DFT results

At the RPBE level, Ca4GdO(BO3)3 [Cm] shows a spin moment of Gd of 6.79 μB.
According to optB86b-vdW, GdAgGe [P-62m] has a spin moment of Gd of 6.95 μB.
At the HSE06+D3 level, GdScS3 [Pnma] shows a spin moment of Gd of 6.98 μB.
According to r2SCAN+D4, CsGdHgSe3 [Cmcm] has a spin moment of Gd of 6.99 μB.
According to HSEsol, double perovskite barium gadolinium niobate [I4/m] has a spin moment of Gd of 6.84 μB.
According to BLYP, cubic Laves phase GdPt2 has a spin moment of Gd of 6.89 μB.
At the BEEF-vdW level, GdNi [Cmcm] shows a spin moment of Gd of 6.98 μB and a spin moment of Ni of 0.04 μB. In experiments on it, the ordered moment is 0.11 μB (orthorhombic CrB type, for Ni, 25 K, Ni L2).
According to revPBE+D3, GdAg2 [I4/mmm] has a spin moment of Gd of 7.01 μB.
According to HSE06+D3, Ba2GdInTe5 [Cmc2_1] has a spin moment of Gd of 7.04 μB.
At the AM05 level, C15 GdIr2 shows a spin moment of Gd of 6.96 μB.
According to vdW-DF2, half-Heusler GdPdBi has a spin moment of Gd of 6.92 μB.
According to BLYP, CsGdZnTe3 [Cmcm] has a spin moment of Gd of 6.88 μB.
According to vdW-DF3-opt2, Gd4GaSbS9 [Aea2] has a spin moment of Gd of 6.88 μB.
According to DFT-r2SCAN, GdScO3 [Pnma] has a spin moment of Gd of 6.69 μB.
According to r2SCAN+D3, GdIn3 [Pm-3m] has a spin moment of Gd of 7.22 μB.
According to r2SCAN+D3, gadolinium monosilicide (GdSi) [Pnma] has a spin moment of Gd of 7.20 μB.
At the PBE+D3 level, GdCd4O(BO3)3 [Cm] shows a spin moment of Gd of 6.78 μB.
According to vdW-DF-cx, GdAl2 [Fd-3m] has a spin moment of Gd of 7.15 μB.
According to r2SCAN+U, gadolinium iron borate (GdFe3(BO3)4) [R32] has a spin moment of Gd of 6.90 μB and a spin moment of Fe of 4.04 μB.
At the RPBE level, K3GdF6 [P2_1/c] shows a spin moment of Gd of 6.80 μB.
According to r2SCAN0, orthorhombic gadolinium orthoferrite has a spin moment of Gd of 6.90 μB and a spin moment of Fe of 4.06 μB.
At the B3LYP level, Gd2O3 [Ia-3] shows a spin moment of Gd of 6.87 μB.
According to r2SCAN0, hcp gadolinium [P6_3/mmc] has a spin moment of Gd of 7.68 μB. In the lab, it shows an ordered moment of 6.44 μB (single crystal, for Gd, local 4f moment by spin density integration, below saturation at unstated measurement temperature, excludes conduction electron polarization, polarized neutron diffraction).
At the optB86b-vdW level, GdPd [Cmcm] shows a spin moment of Gd of 6.97 μB.